{"compound": "Ag5Pt2Ni", "space_group": "Cmmm, #65", "method": "SevenNet-l3i5 (machine-learned potential)", "shear modulus (Hill average) [GPa]": 30.63, "Young's modulus (Hill average) [GPa]": 85.13, "highest zone-centre vibration of the computed cell [cm⁻¹]": 183.4, "energy of mixing from Pt3Ag5 and Ni3Ag5 in the Cmmm structure [meV/atom]": -0.789, "Poisson's ratio (Hill average)": 0.390, "longitudinal speed of sound in a polycrystal [km/s]": 3.694}
{"compound": "Au2K2Cs", "space_group": "Cmc21, #36", "method": "PET-MAD-S 1.6 (machine-learned potential)", "shear modulus (Hill average) [GPa]": 5.73, "Young's modulus (Hill average) [GPa]": 14.93, "Poisson's ratio (Hill average)": 0.303, "longitudinal speed of sound in a polycrystal [km/s]": 1.979, "transverse speed of sound in a polycrystal [km/s]": 1.051, "elastic Debye temperature [K]": 103.3}
{"compound": "Al3CuNi", "space_group": "R3m, #160", "method": "EAM (force field)", "remark": "doubtful: it relaxed to a cell whose proportions differ from the given one's by over 8%", "shear modulus (Hill average) [GPa]": 33.40, "Young's modulus (Hill average) [GPa]": 89.13, "elastic constant C11 [GPa]": 140.6, "elastic constant C12 [GPa]": 66.74, "elastic constant C13 [GPa]": 60.06, "elastic constant C33 [GPa]": 152.6}
{"compound": "chalcopyrite InCuSe2", "space_group": "I-42d, #122", "method": "DFT-PBEsol", "shear modulus (Hill average) [GPa]": 22.77, "Young's modulus (Hill average) [GPa]": 60.99, "elastic constant C11 [GPa]": 81.07, "elastic constant C12 [GPa]": 54.15, "elastic constant C13 [GPa]": 54.31, "elastic constant C33 [GPa]": 81.87, "expt.": "shear modulus 21.81 GPa (polycrystal, 295 K, from pulse-echo speeds of sound), Young's modulus 58.94 GPa (polycrystal, 295 K, from pulse-echo speeds of sound)"}
{"compound": "CoFe7", "space_group": "P-6m2, #187", "method": "EAM (force field)", "shear modulus (Hill average) [GPa]": 27.78, "Young's modulus (Hill average) [GPa]": 77.11, "elastic constant C11 [GPa]": 155.6, "elastic constant C12 [GPa]": 131.8, "elastic constant C13 [GPa]": 56.42, "elastic constant C33 [GPa]": 229.8}
{"compound": "Zr2Co2Au", "space_group": "P4/mbm", "method": "EAM (force field)", "remark": "doubtful: it relaxed to a cell whose proportions differ from the given one's by over 8%", "shear modulus (Hill average) [GPa]": 33.59, "Young's modulus (Hill average) [GPa]": 93.77, "elastic constant C11 [GPa]": 180.8, "elastic constant C12 [GPa]": 119.3, "elastic constant C13 [GPa]": 147.4, "elastic constant C33 [GPa]": 167.0}
{"compound": "Ga2Zn2Y", "space_group": "I4/mmm, #139", "method": "HSEsol", "shear modulus (Hill average) [GPa]": 47.61, "Young's modulus (Hill average) [GPa]": 121.0, "elastic constant C11 [GPa]": 136.6, "elastic constant C12 [GPa]": 54.03, "elastic constant C13 [GPa]": 66.53, "elastic constant C33 [GPa]": 146.1}
{"compound": "BaS", "space_group": "F-43m", "method": "AM05", "shear modulus (Hill average) [GPa]": 4.25, "Young's modulus (Hill average) [GPa]": 12.19, "elastic constant C11 [GPa]": 32.71, "elastic constant C12 [GPa]": 29.17, "elastic constant C44 [GPa]": 7.54, "Poisson's ratio (Hill average)": 0.433}
{"compound": "CaBaO2", "space_group": "P4/mmm, #123", "method": "DFT-r2SCAN", "shear modulus (Hill average) [GPa]": 48.94, "Young's modulus (Hill average) [GPa]": 124.0, "energy of mixing from BaO and CaO in the Fm-3m structure [meV/atom]": 207.9, "Poisson's ratio (Hill average)": 0.267, "longitudinal speed of sound in a polycrystal [km/s]": 5.650, "transverse speed of sound in a polycrystal [km/s]": 3.187}
{"compound": "ZrHf5N6", "space_group": "P-6, #174", "method": "PET-OMat-S (machine-learned potential)", "shear modulus (Hill average) [GPa]": 112.0, "Young's modulus (Hill average) [GPa]": 287.0, "highest zone-centre vibration of the computed cell [cm⁻¹]": 663.4, "energy of mixing from ZrN and HfN in the P-62m structure [meV/atom]": 9.167, "Poisson's ratio (Hill average)": 0.282, "longitudinal speed of sound in a polycrystal [km/s]": 5.662}
{"compound": "SnSi8C", "space_group": "Cm, #8", "method": "DFT-PBEsol", "shear modulus (Hill average) [GPa]": 57.05, "Young's modulus (Hill average) [GPa]": 142.6, "Poisson's ratio (Hill average)": 0.249, "Vickers hardness (empirical estimate) [GPa]": 8.615, "longitudinal speed of sound in a polycrystal [km/s]": 7.392, "transverse speed of sound in a polycrystal [km/s]": 4.272}
{"compound": "HfZrO4", "space_group": "I41/a, #88", "method": "DFT-r2SCAN", "shear modulus (Hill average) [GPa]": 68.57, "Young's modulus (Hill average) [GPa]": 184.3, "elastic constant C11 [GPa]": 493.4, "elastic constant C12 [GPa]": 136.8, "elastic constant C13 [GPa]": 66.08, "elastic constant C33 [GPa]": 313.5}
{"compound": "Pb2SrTe3", "space_group": "Immm, #71", "method": "PET-MAD-S 1.6 (machine-learned potential)", "shear modulus (Hill average) [GPa]": 20.49, "Young's modulus (Hill average) [GPa]": 52.23, "Poisson's ratio (Hill average)": 0.275, "longitudinal speed of sound in a polycrystal [km/s]": 3.105, "transverse speed of sound in a polycrystal [km/s]": 1.731, "elastic Debye temperature [K]": 174.1}
{"compound": "Ga3InK4S8", "space_group": "P1, #1", "method": "MACE-MPA-0 (machine-learned potential)", "shear modulus (Hill average) [GPa]": 14.10, "Young's modulus (Hill average) [GPa]": 36.10, "highest zone-centre vibration of the computed cell [cm⁻¹]": 364.7, "energy of mixing from KInS2 and KGaS2 in the Pna21 structure [meV/atom]": 1.773, "Poisson's ratio (Hill average)": 0.280, "longitudinal speed of sound in a polycrystal [km/s]": 4.058}
{"compound": "TaTi2Ge6", "space_group": "C222, #21", "method": "PET-OMAD-S (machine-learned potential)", "shear modulus (Hill average) [GPa]": 90.64, "Young's modulus (Hill average) [GPa]": 221.0, "Poisson's ratio (Hill average)": 0.219, "longitudinal speed of sound in a polycrystal [km/s]": 5.465, "transverse speed of sound in a polycrystal [km/s]": 3.278, "elastic Debye temperature [K]": 432.2}
{"compound": "Sn3Sb2Se6", "space_group": "P-31m, #162", "method": "PET-MAD-S 1.6 (machine-learned potential)", "shear modulus (Hill average) [GPa]": 20.16, "Young's modulus (Hill average) [GPa]": 51.90, "elastic constant C11 [GPa]": 60.03, "elastic constant C12 [GPa]": 29.88, "elastic constant C13 [GPa]": 26.85, "elastic constant C33 [GPa]": 81.24}
{"compound": "NbZr3Hf2N6", "space_group": "P4mm, #99", "method": "PET-OMat-S (machine-learned potential)", "shear modulus (Hill average) [GPa]": 128.7, "Young's modulus (Hill average) [GPa]": 330.2, "elastic constant C11 [GPa]": 429.4, "elastic constant C12 [GPa]": 224.3, "elastic constant C13 [GPa]": 120.2, "elastic constant C33 [GPa]": 500.4}
{"compound": "Ag4Au3Mg2", "space_group": "C2/m, #12", "method": "PET-OMat-S (machine-learned potential)", "shear modulus (Hill average) [GPa]": 26.63, "Young's modulus (Hill average) [GPa]": 72.73, "Poisson's ratio (Hill average)": 0.365, "longitudinal speed of sound in a polycrystal [km/s]": 3.367, "transverse speed of sound in a polycrystal [km/s]": 1.551, "elastic Debye temperature [K]": 199.1}
{"compound": "MoW2TaP4", "space_group": "P-6m2, #187", "method": "SevenNet-l3i5 (machine-learned potential)", "shear modulus (Hill average) [GPa]": 93.89, "Young's modulus (Hill average) [GPa]": 248.6, "elastic constant C11 [GPa]": 300.4, "elastic constant C12 [GPa]": 170.2, "elastic constant C13 [GPa]": 194.1, "elastic constant C33 [GPa]": 451.0}
{"compound": "GaAlIn3P5", "space_group": "C2221, #20", "method": "GFN1-xTB (tight binding)", "shear modulus (Hill average) [GPa]": 29.80, "Young's modulus (Hill average) [GPa]": 78.42, "highest zone-centre vibration of the computed cell [cm⁻¹]": 379.4, "energy of mixing from In3Ga2P5 and In3Al2P5 in the I-4m2 structure [meV/atom]": -15.40, "Poisson's ratio (Hill average)": 0.316, "Vickers hardness (empirical estimate) [GPa]": 4.500}
{"compound": "AgScF4", "space_group": "P21/c, #14", "method": "PET-MAD-S 1.6 (machine-learned potential)", "shear modulus (Hill average) [GPa]": 16.76, "Young's modulus (Hill average) [GPa]": 43.18, "Poisson's ratio (Hill average)": 0.288, "longitudinal speed of sound in a polycrystal [km/s]": 3.579, "transverse speed of sound in a polycrystal [km/s]": 1.952, "elastic Debye temperature [K]": 266.4}
{"compound": "Al3ScN4", "space_group": "P-43m, #215", "method": "optB86b-vdW", "shear modulus (Hill average) [GPa]": 81.07, "Young's modulus (Hill average) [GPa]": 211.6, "energy of mixing from AlN and ScN in the F-43m structure [meV/atom]": 82.29, "Poisson's ratio (Hill average)": 0.305, "longitudinal speed of sound in a polycrystal [km/s]": 9.377, "transverse speed of sound in a polycrystal [km/s]": 4.968}
{"compound": "Rb2InBiBr4Cl2", "space_group": "P1", "method": "PET-MAD-S 1.6 (machine-learned potential)", "shear modulus (Hill average) [GPa]": 4.63, "Young's modulus (Hill average) [GPa]": 12.33, "highest zone-centre vibration of the computed cell [cm⁻¹]": 216.9, "energy of mixing from Rb2InBiCl6 and Rb2InBiBr6 in the R3 structure [meV/atom]": 0.673, "Poisson's ratio (Hill average)": 0.330, "longitudinal speed of sound in a polycrystal [km/s]": 2.168}
{"compound": "AgYSSe", "space_group": "P21, #4", "method": "DFT-PBEsol", "shear modulus (Hill average) [GPa]": 30.53, "Young's modulus (Hill average) [GPa]": 79.08, "Poisson's ratio (Hill average)": 0.295, "longitudinal speed of sound in a polycrystal [km/s]": 4.272, "transverse speed of sound in a polycrystal [km/s]": 2.304, "elastic Debye temperature [K]": 272.4}